Simulation summary

Ni4LuGe (No. 216) by HSE06 → computed energy gap 0.00 eV
IrAgCs2Cl6 (No. 225) by MACE-MPA-0 (machine-learned potential) → G_Hill 12.13 GPa, Young's modulus (Voigt–Reuss–Hill average) 30.72 GPa, elastic modulus C11 38.01 GPa, elastic modulus C12 13.85 GPa, elastic modulus C44 12.16 GPa, ν (Hill average) 0.266
ZnAg2SiS4 (No. 7), under biaxial strain of -1.5% in the (010) plane by HSE06 → computed lowest direct band-gap energy E_dir 3.106 eV, strain energy 2.877 meV/atom, mean in-plane stress σ∥ (positive = tensile) -1.465 GPa [experiment: unstrained ZnAg2SiS4 (Pc): optical gap 3.28 eV (at an unstated temperature, by diffuse reflectance spectroscopy)]
ZnLiCsTe2 (No. 156) by CAM-B3LYP → computed energy gap 4.06 eV
SnInRbBr6 (No. 149) by HSE06 → computed energy gap 2.88 eV
scheelite-type WBaO4 (No. 88) by r2SCAN → lattice constant a 5.644 Å, unit cell dimension c 12.68 Å, mass density 6.332 g/cm3, average nearest-neighbour interatomic distance 1.944 Å, shortest Ba nearest-neighbour distance 2.746 Å, maximum first-shell bond length around barium 2.791 Å [experiment: a = 5.614, c = 12.715 Å (tetragonal), density 6.4 g/cm³ (tetragonal)]
CrRbS2 (No. 160), under biaxial strain of -1% in the (10-10) plane by LDA → net magnetic moment μ 0.75 μB/atom
GeSi2 (I-4m2), -3% biaxial strain in the (001) plane, other dimensions held by rMGGAC → computed energy gap 0.82 eV
TiK2TeO6 (No. 225) by r2SCAN → ΔEf -2.09 eV atom⁻¹
SiGeO4 (P1), +1% biaxial strain in the (100) plane by r2SCAN → ε(0) 5.1
GaInLi2O4 (No. 82) by HSE06 → ΔEf -1.90 eV atom⁻¹
PbLaRbF6 (No. 143), with the lattice vectors of CsLaPbF6 by r2SCAN → frequency of the lowest Γ-point optical mode (negative values denote imaginary frequencies) 33.33 cm⁻¹, ε∞ (isotropic average) 2.672, direction-averaged n(0) 1.635, birefringence Δn (ne − no) 0.026
GaIn5Rh4Ru2 (No. 107), ε_[110] = +3%, uniaxial by r2SCAN → frequency of the lowest Γ-point optical mode (negative values denote imaginary frequencies) 65.69 cm⁻¹
Al4NPSb2 (No. 6) by PBEsol → ΔEf -0.32 eV atom⁻¹
Cs2CaH2F2 (I4/mmm) by PET-MAD-S 1.6+D3(BJ) (machine-learned potential) → K0 25 GPa
hexagonal K3Sb by PET-OMAD-S (machine-learned potential) → G_Hill 6.46 GPa, Young's modulus (Voigt–Reuss–Hill average) 16.50 GPa, elastic modulus C11 23.85 GPa, elastic modulus C12 10.70 GPa, elastic modulus C13 3.74 GPa, elastic modulus C33 27.23 GPa